## Sc5Ge3 in P63/mcm
DFT (r2SCAN) results
cell length a: 7.936 Å
c-axis lattice parameter: 5.902 Å
experimental value: a = 7.94, c = 5.88 Å (hexagonal)

## cubic trimanganese silicide (Mn₃Si) in Fm-3m
r2SCAN+D4 results
cell length a: 5.628 Å
experimental value: a = 5.72 Å (cubic AlFe3-type, powder, 300 K, X-ray diffraction)